Calculated properties

Formula  Space group  Case  Functional  Result  expt.
Mo2O4Rb  #1  temperature: 300  Boltzmann equation in r2SCAN  direction-averaged lattice contribution to the thermal conductivity at 300 K from Boltzmann transport theory at the r2SCAN level 5.14 W m⁻¹ K⁻¹; minimum over directions of the lattice thermal conductivity κl at 300 K from r2SCAN Boltzmann transport 2.23 W m⁻¹ K⁻¹; κph anisotropy ratio (max/min, 300 K, r2SCAN-BTE) 3.12; r2SCAN Boltzmann-equation mean phonon linewidth relative to frequency at 300 K 1.37 %; wave-like tunneling fraction of the lattice thermal conductivity at 300 K from the Boltzmann transport equation with r2SCAN 4.75 %  -
AuCu2TaTe4  #111  temperature: 300  Boltzmann equation in r2SCAN+rVV10  direction-averaged lattice contribution to the thermal conductivity at 300 K from Boltzmann transport theory at the r2SCAN level 3.23 W m⁻¹ K⁻¹; minimum over directions of the lattice thermal conductivity κl at 300 K from r2SCAN Boltzmann transport 3.01 W m⁻¹ K⁻¹; κph anisotropy ratio (max/min, 300 K, r2SCAN-BTE) 1.11; r2SCAN Boltzmann-equation mean phonon linewidth relative to frequency at 300 K 1.69 %; wave-like tunneling fraction of the lattice thermal conductivity at 300 K from the Boltzmann transport equation with r2SCAN 1.35 %  -
Bi2O5Sr2  #62  temperature: 300  Boltzmann equation in r2SCAN  direction-averaged lattice contribution to the thermal conductivity at 300 K from Boltzmann transport theory at the r2SCAN level 2.98 W m⁻¹ K⁻¹; minimum over directions of the lattice thermal conductivity κl at 300 K from r2SCAN Boltzmann transport 1.77 W m⁻¹ K⁻¹; κph anisotropy ratio (max/min, 300 K, r2SCAN-BTE) 2.22; mode-averaged phonon linewidth normalized by frequency at 300 K with the r2SCAN meta-GGA 3.0 %; off-diagonal share of κ_lat at 300 K with the r2SCAN meta-GGA 9.00 %  -
O6Sn2Zr  #58  temperature: 300  Boltzmann equation in r2SCAN  direction-averaged lattice contribution to the thermal conductivity at 300 K from Boltzmann transport theory at the r2SCAN level 26.86 W m⁻¹ K⁻¹; smallest principal value of the lattice thermal conductivity tensor at 300 K calculated with the r²SCAN functional 19.5 W m⁻¹ K⁻¹; κph anisotropy ratio (max/min, 300 K, r2SCAN-BTE) 1.92; r2SCAN Boltzmann-equation mean phonon linewidth relative to frequency at 300 K 1.11 %; wave-like tunneling fraction of the lattice thermal conductivity at 300 K from the Boltzmann transport equation with r2SCAN 3.48 %  -
GeO8Pt2Zn2  #12  temperature: 300  Boltzmann equation in r2SCAN  direction-averaged lattice contribution to the thermal conductivity at 300 K from Boltzmann transport theory at the r2SCAN level 24.66 W m⁻¹ K⁻¹; smallest principal value of the lattice thermal conductivity tensor at 300 K calculated with the r²SCAN functional 7.95 W m⁻¹ K⁻¹; ratio of the largest to the smallest principal lattice thermal conductivity at 300 K calculated with r2SCAN 4.2; mode-averaged phonon linewidth normalized by frequency at 300 K with the r2SCAN meta-GGA 1.0 %; wave-like tunneling fraction of the lattice thermal conductivity at 300 K from the Boltzmann transport equation with r2SCAN 0.95 %  -
Ag2Te17  #5  temperature: 300  Boltzmann equation in r2SCAN+rVV10  direction-averaged lattice contribution to the thermal conductivity at 300 K from Boltzmann transport theory at the r2SCAN level 0.54 W m⁻¹ K⁻¹; minimum over directions of the lattice thermal conductivity κl at 300 K from r2SCAN Boltzmann transport 0.44 W m⁻¹ K⁻¹; κph anisotropy ratio (max/min, 300 K, r2SCAN-BTE) 1.58; r2SCAN Boltzmann-equation mean phonon linewidth relative to frequency at 300 K 5.68 %; wave-like tunneling fraction of the lattice thermal conductivity at 300 K from the Boltzmann transport equation with r2SCAN 30.74 %  -
K3NaTa4O12  Im-3m  temperature: 300, grain: 20  Boltzmann equation in r2SCAN  direction-averaged lattice contribution to the thermal conductivity at 300 K from Boltzmann transport theory at the r2SCAN level 6.53 W m⁻¹ K⁻¹; minimum over directions of the lattice thermal conductivity κl at 300 K from r2SCAN Boltzmann transport 6.53 W m⁻¹ K⁻¹; κph anisotropy ratio (max/min, 300 K, r2SCAN-BTE) 1.00; r2SCAN Boltzmann-equation mean phonon linewidth relative to frequency at 300 K 3.09 %; direction-averaged κL (r2SCAN, 300 K, 20 nm grains) 5.3 W m⁻¹ K⁻¹  -
Be2F7Ga  #148  temperature: 300, grain: 20  Boltzmann equation in r2SCAN  direction-averaged lattice contribution to the thermal conductivity at 300 K from Boltzmann transport theory at the r2SCAN level 4.29 W m⁻¹ K⁻¹; minimum over directions of the lattice thermal conductivity κl at 300 K from r2SCAN Boltzmann transport 4.11 W m⁻¹ K⁻¹; κph anisotropy ratio (max/min, 300 K, r2SCAN-BTE) 1.07; r2SCAN Boltzmann-equation mean phonon linewidth relative to frequency at 300 K 2.78 %; wave-like tunneling fraction of the lattice thermal conductivity at 300 K from the Boltzmann transport equation with r2SCAN 8.20 %; direction-averaged κL (r2SCAN, 300 K, 20 nm grains) 2.6 W m⁻¹ K⁻¹  -
zircon-type AsO4Y  #141  temperature: 300  Boltzmann equation in r2SCAN  direction-averaged lattice contribution to the thermal conductivity at 300 K from Boltzmann transport theory at the r2SCAN level 13.45 W m⁻¹ K⁻¹; minimum over directions of the lattice thermal conductivity κl at 300 K from r2SCAN Boltzmann transport 11.15 W m⁻¹ K⁻¹; κph anisotropy ratio (max/min, 300 K, r2SCAN-BTE) 1.62; r2SCAN Boltzmann-equation mean phonon linewidth relative to frequency at 300 K 1.20 %; wave-like tunneling fraction of the lattice thermal conductivity at 300 K from the Boltzmann transport equation with r2SCAN 3.23 %  -
O6Pd3Te  #12  temperature: 300  Boltzmann equation in r2SCAN  direction-averaged lattice contribution to the thermal conductivity at 300 K from Boltzmann transport theory at the r2SCAN level 18.58 W m⁻¹ K⁻¹; minimum over directions of the lattice thermal conductivity κl at 300 K from r2SCAN Boltzmann transport 11.64 W m⁻¹ K⁻¹; κph anisotropy ratio (max/min, 300 K, r2SCAN-BTE) 1.91; r2SCAN Boltzmann-equation mean phonon linewidth relative to frequency at 300 K 0.88 %; wave-like tunneling fraction of the lattice thermal conductivity at 300 K from the Boltzmann transport equation with r2SCAN 1.09 %  -
SbSiTe3  #148  temperature: 300  Boltzmann equation in r2SCAN+rVV10  direction-averaged lattice contribution to the thermal conductivity at 300 K from Boltzmann transport theory at the r2SCAN level 2.14 W m⁻¹ K⁻¹; minimum over directions of the lattice thermal conductivity κl at 300 K from r2SCAN Boltzmann transport 0.88 W m⁻¹ K⁻¹; lattice thermal conductivity anisotropy κ_max/κ_min at 300 K (dispersion-corrected r2SCAN) 3.2; mean relative phonon linewidth at 300 K (dispersion-corrected r2SCAN) 1.6 %; wave-like tunneling fraction of the lattice thermal conductivity at 300 K from the Boltzmann transport equation with r2SCAN 5.00 %  thermal conductivity 1 W/(m K) (polycrystal, 310 K, less the electrons' part)
AuInSnTe4  #82  temperature: 300  Boltzmann equation in r2SCAN  direction-averaged lattice contribution to the thermal conductivity at 300 K from Boltzmann transport theory at the r2SCAN level 0.80 W m⁻¹ K⁻¹; minimum over directions of the lattice thermal conductivity κl at 300 K from r2SCAN Boltzmann transport 0.70 W m⁻¹ K⁻¹; κph anisotropy ratio (max/min, 300 K, r2SCAN-BTE) 1.23; r2SCAN Boltzmann-equation mean phonon linewidth relative to frequency at 300 K 3.34 %; wave-like tunneling fraction of the lattice thermal conductivity at 300 K from the Boltzmann transport equation with r2SCAN 6.49 %  -